antiperovskite Ca3NBi (space group Pm-3m) by PBEsol (remark: without LO-TO splitting) → highest zone-center phonon 303 cm-1
rhombohedral B₂PSb (space group R3m), (0001) biaxial strain, ε = +1% by MACE-MPA-0+D3(BJ) (machine-learned potential) (remark: without LO-TO splitting) → highest zone-center phonon 566 cm-1
HgZn2S3 (space group P3m1) by Stillinger-Weber (force field) (remark: without LO-TO splitting) → highest zone-center phonon 456 cm-1
CsCl-type RhAl by PBEsol (remark: without LO-TO splitting) → highest zone-center phonon 290 cm-1
hcp Mg (space group P63/mmc) by PBEsol (remark: without LO-TO splitting) → highest zone-center phonon 261 cm-1 [expt.: highest zone-centre phonon 7.23 THz (hcp, 290 K, Γ3+ mode, from force-constant fit to measured phonon data)]
CaAgTeF (space group P4/nmm) by PET-OMAD-S (machine-learned potential) (remark: without LO-TO splitting) → highest zone-center phonon 262 cm-1
orthorhombic Ti₂NbMoN₄ (space group Cmmm) by PBEsol (remark: without LO-TO splitting) → highest zone-center phonon 612 cm-1
tetragonal TiWMoAl₅ (space group P4/mmm) by PET-OMat-S (machine-learned potential) (remark: without LO-TO splitting) → highest zone-center phonon 348 cm-1
α-Ti (space group P6₃/mmc), (0001) biaxial strain, ε = -1.6% by PBEsol (remark: without LO-TO splitting) → highest zone-center phonon 197 cm-1
tetragonal ScAlN₂ (space group P4̄m2), (001) biaxial strain, ε = -2.4% by PBEsol (remark: without LO-TO splitting) → highest zone-center phonon 686 cm-1
orthorhombic AgMo (space group Cmme) by PBEsol (remark: without LO-TO splitting) → highest zone-center phonon 221 cm-1
trigonal BaPb₂As₂ (space group P3̄m1) by PBEsol (remark: without LO-TO splitting) → highest zone-center phonon 133 cm-1
L12 ScAl3 (space group Pm-3m) by LDA (remark: without LO-TO splitting) → highest zone-center phonon 344 cm-1
cubic LiZnN (space group F4̄3m) by PBEsol (remark: without LO-TO splitting) → highest zone-center phonon 483 cm-1
trigonal Zr₂VCN₂ (space group P3̄m1) by SevenNet-0 (machine-learned potential) (remark: without LO-TO splitting) → highest zone-center phonon 517 cm-1
cubic Cu₃VSe₄ (space group P4̄3m) by PBEsol (remark: without LO-TO splitting) → highest zone-center phonon 347 cm-1 [expt.: Cu3VSe4 (P-43m): highest zone-centre phonon 345.8 cm⁻¹ (nanostructure, Raman at 633 nm)]
hexagonal close-packed Ru, at p = 9 GPa by EAM (force field) (remark: without LO-TO splitting) → highest zone-center phonon 310 cm-1
rhombohedral ScY₂GaN₄ (space group R3̄m) by PET-OMat-S (machine-learned potential) (remark: without LO-TO splitting) → highest zone-center phonon 592 cm-1
trigonal CdHgSe₂ (space group P3m1) by PBEsol (remark: without LO-TO splitting) → highest zone-center phonon 181 cm-1
epsilon-TiH₂, at p = 12 GPa by LDA (remark: without LO-TO splitting) → highest zone-center phonon 1487 cm-1
tetragonal TiAl (space group I4₁/amd) by PET-OMAD-S (machine-learned potential) (remark: without LO-TO splitting) → highest zone-center phonon 340 cm-1
griceite (LiF), at p = 3 GPa by PBEsol (remark: without LO-TO splitting) → highest zone-center phonon 340 cm-1 [expt.: LiF (Fm-3m) at ambient pressure: highest zone-centre phonon 305.2 cm⁻¹]
C40 CrSi₂ by PET-OMAD-S (machine-learned potential) (remark: without LO-TO splitting) → highest zone-center phonon 467 cm-1 [expt.: highest zone-centre phonon 456 cm⁻¹ (the highest Raman-active mode, at 295 K, by Raman spectroscopy, on a single crystal)]
tetragonal Ca₂ZnN₂ (space group I4/mmm), at p = 16 GPa by PET-OMAD-S (machine-learned potential) (remark: without LO-TO splitting) → highest zone-center phonon 744 cm-1
antifluorite Mg₂Sn (space group Fm3̄m) by LDA (remark: without LO-TO splitting) → highest zone-center phonon 221 cm-1 [expt.: highest zone-centre phonon 221 cm⁻¹ (antifluorite, ceramic, 300 K, Raman spectroscopy)]
anti-CdCl2-type Cs₂O (space group R3̄m), at p = 4.5 GPa by PBEsol (remark: without LO-TO splitting) → highest zone-center phonon 314 cm-1
cubic NbO (space group Pm3̄m) by PBEsol (remark: without LO-TO splitting) → highest zone-center phonon 509 cm-1
trigonal Al₂GaN₃ (space group P3̄m1) by PBEsol (remark: without LO-TO splitting) → highest zone-center phonon 762 cm-1
tetragonal YC₂ (space group I4/mmm), +0.75% shear deformation between [001] and [100] by PBEsol (remark: without LO-TO splitting) → highest zone-center phonon 1646 cm-1
tetragonal Ti₃HfCN₃ (space group P4mm) by PBEsol (remark: without LO-TO splitting) → highest zone-center phonon 639 cm-1
ringwoodite (Mg₂SiO₄) by PBEsol (remark: without LO-TO splitting) → highest zone-center phonon 810 cm-1 [expt.: highest zone-centre phonon 834 cm⁻¹ (Raman)]
IrCuAl2 (space group P4/mmm) by PET-OMAD-S (machine-learned potential) (remark: without LO-TO splitting) → highest zone-center phonon 392 cm-1